DFT results

r2SCAN gives a nitrogen dopant on a carbon site (next to 6 Zr) in YZr3C2S2 [P3m1] (1 in 8) an a of 3.476 Å, a c-axis lattice parameter of 12.39 Å, an avg. dopant–NN distance (6 neighbors) of 2.346 Å and a relative change in mean atomic volume of -0.531 %.

r2SCAN predicts that Sr4TaTi3O12 [Im-3m] has an a of 7.887 Å.

r2SCAN gives TiPt2Cu [I4/mmm] an a of 3.926 Å and a c-axis lattice parameter of 7.407 Å.

r2SCAN gives Ni2AgSn4 [C2/m] (remark: doubtful: the k-mesh, or the interpolation on it, may be too coarse) an a of 7.339 Å and a unit-cell parameter b of 4.236 Å.

r2SCAN predicts that a silicon dopant on an aluminum site (site 5 of 7) in ordered Ga0.125Al0.875P0.875As0.125 [Cm] (3.57% Si) has an a of 25.42 Å, a unit-cell parameter b of 3.890 Å, a c-axis lattice parameter of 6.714 Å, an avg. dopant–NN distance (4 neighbors) of 2.294 Å and a relative change in mean atomic volume of -0.610 %.

HSE06 gives a sulfur dopant on an oxygen site (next to 2 Al and 1 Ti) in tialite (aluminum titanate) (1 in 30) an a of 3.482 Å, a unit-cell parameter b of 9.601 Å, a c-axis lattice parameter of 10.12 Å, an avg. dopant–NN distance (3 neighbors) of 2.243 Å and a relative change in mean atomic volume of 4.591 %.

PBEsol predicts that a platinum dopant on a nickel site (next to 4 Ni and 8 Zn) in FeNi4Zn3 [P4/mmm] (25% Pt) has an a of 2.714 Å, a c-axis lattice parameter of 13.06 Å, an avg. dopant–NN distance (12 neighbors) of 2.676 Å and a relative change in mean atomic volume of 6.437 %.

r2SCAN predicts that AgIF6 [Fm-3m] has an a of 8.806 Å.

r2SCAN gives a platinum dopant on a tungsten site in strontium tungstate [C2/c] (1 in 4) an a of 7.364 Å, a unit-cell parameter b of 11.58 Å, a c-axis lattice parameter of 5.117 Å, an avg. dopant–NN distance (4 neighbors) of 1.893 Å and a relative change in mean atomic volume of -3.223 %.

r2SCAN gives a zinc dopant on a mercury site in HgGeF6 [R-3] (1 in 4) an a of 5.063 Å, a c-axis lattice parameter of 14.07 Å, an avg. dopant–NN distance (6 neighbors) of 2.069 Å and a relative change in mean atomic volume of -2.901 %.

HSE06 gives Se substituting for N (4-fold site) in K2BC3N3 [Fdd2] (1 in 12) an a of 11.03 Å, a unit-cell parameter b of 13.64 Å, a c-axis lattice parameter of 9.186 Å, an average distance from the impurity site to its closest neighbour of 1.766 Å and a relative change in mean atomic volume of 4.833 %.

r2SCAN predicts that a lithium dopant on a magnesium site (site 2 of 3) in ordered BaMg2In0.5Ga1.5 [P-4m2] (1 in 16) has an a of 4.811 Å, a c-axis lattice parameter of 11.62 Å, an avg. dopant–NN distance (4 neighbors) of 2.802 Å and a relative change in mean atomic volume of -0.152 %.

r2SCAN predicts that a gallium dopant on an aluminum site (9-fold site) in PdAl5 [I4/mcm] (1 in 40) has an a of 6.364 Å, a c-axis lattice parameter of 9.948 Å, an avg. dopant–NN distance (9 neighbors) of 2.785 Å and a relative change in mean atomic volume of -0.010 %.

r2SCAN gives a palladium dopant on a silver site (next to 9 Ag and 3 Au) in AuAg5 [P-62m] (1 in 30) an a of 5.000 Å, a c-axis lattice parameter of 4.781 Å, an avg. dopant–NN distance (12 neighbors) of 2.884 Å and a relative change in mean atomic volume of -0.462 %.

r2SCAN predicts that a sulfur dopant on a bismuth site in SrZnBiF [P4/nmm] (1 in 8) has an a of 4.388 Å, a c-axis lattice parameter of 9.279 Å, an avg. dopant–NN distance (4 neighbors) of 2.564 Å and a relative change in mean atomic volume of -1.932 %.

r2SCAN predicts that B substituting for Cu in delafossite ScCuO2 [R-3m] (1 in 13) has an a of 3.242 Å, a c-axis lattice parameter of 16.82 Å, an avg. dopant–NN distance (2 neighbors) of 1.291 Å and a relative change in mean atomic volume of 0.388 %.

r2SCAN predicts that In2SnTe [I-42d] has an a of 6.674 Å and a c-axis lattice parameter of 13.22 Å.

HSE06 predicts that Ba3CaTa2O9 [P-3m1] has an a of 5.901 Å and a c-axis lattice parameter of 7.297 Å. In the lab, it shows a = 5.903, c = 7.274 Å (powder, time-of-flight neutron diffraction).

rVV10 predicts that Sb4Te3 [C2/m] has an a of 7.632 Å, a unit-cell parameter b of 4.404 Å and a c-axis lattice parameter of 28.32 Å.

r2SCAN predicts that Ge substituting for N in PtN2 [Pa-3] (1 in 16) has an a of 4.923 Å, an average distance from the impurity site to its closest neighbour of 1.772 Å and a relative change in mean atomic volume of 6.508 %.

r2SCAN predicts that Au substituting for Pt in TiCo2Pt [P4/mmm] (12.5% Au) has an a of 3.709 Å, a c-axis lattice parameter of 3.760 Å and an avg. dopant–NN distance (12 neighbors) of 2.653 Å.

r2SCAN predicts that a sulfur dopant on an oxygen site (site 4 of 4) in Ti3GeO8 [P2] (1 in 32) has an a of 4.572 Å, a unit-cell parameter b of 5.539 Å, a c-axis lattice parameter of 4.870 Å, an avg. dopant–NN distance (3 neighbors) of 2.306 Å and a relative change in mean atomic volume of 3.312 %.

PBEsol gives Mo substituting for V in Ta6NbVC4 [P3m1] (1 in 4) an a of 3.080 Å, a c-axis lattice parameter of 19.49 Å, an avg. dopant–NN distance (3 neighbors) of 2.117 Å and a relative change in mean atomic volume of 0.346 %.

r2SCAN predicts that CaAuAl [P-62m] has an a of 7.196 Å, a c-axis lattice parameter of 4.276 Å, a crystal density of 6.859 g/cc, a nearest-neighbor distance averaged over all atoms of 2.836 Å and a closest atom–atom distance of 2.719 Å.

r2SCAN predicts that a hafnium dopant on a titanium site (14-fold site) in Ti4Ru5Al [P4/mmm] (5% Hf) has an a of 3.064 Å, a c-axis lattice parameter of 15.24 Å, an avg. dopant–NN distance (14 neighbors) of 2.857 Å and a relative change in mean atomic volume of 0.718 %.

PBEsol predicts that a (001) surface slab of SrCuSn2 (about 9 Å thick) has an a of 4.538 Å, a unit-cell parameter b of 19.26 Å, a nearest-neighbor distance averaged over all atoms of 2.797 Å and a z_max − z_min of the atomic positions of 7.361 Å.

r2SCAN predicts that a sulfur dopant on a chlorine site in CsClF2 [C2/m] (1 in 8) has an a of 8.473 Å, a unit-cell parameter b of 4.974 Å, a c-axis lattice parameter of 5.504 Å, an avg. dopant–NN distance (2 neighbors) of 1.840 Å and a relative change in mean atomic volume of -0.735 %.

PBEsol predicts that NiAg2CuO4 [P2/m] has an a of 5.217 Å, a unit-cell parameter b of 2.883 Å and a c-axis lattice parameter of 6.279 Å.

r2SCAN gives Mn substituting for Cu (next to 6 Co and 6 Cu) in Co3Ag3Cu2 [R3m] (12.5% Mn) an a of 2.684 Å, a c-axis lattice parameter of 52.56 Å, an avg. dopant–NN distance (12 neighbors) of 2.622 Å and a relative change in mean atomic volume of 0.692 %.

r2SCAN gives Cd2YAg [Imm2] an a of 4.965 Å, a unit-cell parameter b of 4.968 Å, a c-axis lattice parameter of 7.016 Å, a crystal density of 8.091 g/cc, a nearest-neighbor distance averaged over all atoms of 3.038 Å and an average bond length from Cd to its 8 closest atoms of 3.040 Å.

r2SCAN gives an aluminum dopant on a hafnium site in AlB2-type hafnium diboride (12.5% Al) an a of 3.111 Å, a c-axis lattice parameter of 3.485 Å, an avg. dopant–NN distance (12 neighbors) of 2.482 Å and a relative change in mean atomic volume of -1.444 %.

r²SCAN+rVV10 gives ZrTi2Te6 [P-31m] an a of 6.702 Å, a c-axis lattice parameter of 6.630 Å, a crystal density of 6.134 g/cc, a nearest-neighbor distance averaged over all atoms of 2.798 Å and an average spacing between adjacent layers of 6.630 Å.